First-principles data

formula & space group & system & theory & net magnetic moment [μB per atom] & experiment \\
\hline
Co2Pd2Pt & I4mm, no. 107 & - & DFT-PBEsol & 0.86 & - \\
1T-VSe2 & P-3m1, no. 164 & - & rMGGAC & 0.36 & - \\
MnGa2Se4 & I-4, no. 82 & uniaxially strained by +1% along [001] & TPSS & 0.71 & - \\
PuSb & Fm-3m, no. 225 & - & DFT (LDA) & 2.49 & saturation moment per atom = 0.34 μB (single crystal, 5 K, SQUID magnetization) \\